DFT results

At the DFT (PBEsol) level, the (010) surface of PbSnSSe (Cm) (12.6 Å film) shows a surface energy of 0.28 J/m2.
According to PBEsol+DMFT, tetragonal MgRu4FeGa2 (P4/mmm, tetragonal) (remark: not the ground state) has a largest lasting moment of a d shell in the paramagnet of 2.323 μB and a largest instantaneous moment of a d shell of 2.630 μB.
At the OFR2 level, a neutral Zr vacancy (next to 6 Se) in ZrPtSe2Te2 (P3m1) (36-atom cell, from the pure elements) (remark: doubtful: it includes the strain energy of another functional's geometry) shows a formation energy of 6.08 eV.
At the N12 level, trigonal SrPb5Te6 (P-31m, trigonal) shows a volume of 35.1 Å³/atom.
At the PBEsol+D3 level, rhombohedral ordered ZnSe0.5Te0.5 (R3m, rhombohedral) shows a theoretical band gap of 0.43 eV. Experiment gives ZnSe0.5Te0.5 (alloy, F-43m) a band gap of 2.3 eV.
According to HSE12, a (110)-oriented surface of tetragonal BeGeN2 (I-42d, tetragonal) (7.4 Å film) has a theoretical band gap of 3.57 eV. Measurements on bulk BeGeN2 (Pmc21) find a band gap of 4.9 eV (powder, diffuse reflectance).
At the DFT (r2SCAN) level, a neutral Si antisite on the Au site in rhombohedral Pd2AuSi4 (R-3m, rhombohedral) (28-atom cell) shows a density of states within about 0.4 eV of the Fermi level of 0.290 states/eV per atom.
According to hybrid DFT (HSE06), a (11-20)-oriented surface of trigonal KCaBiI6 (P312, trigonal) (11.8 Å film) has an ionization energy of 6.83 eV.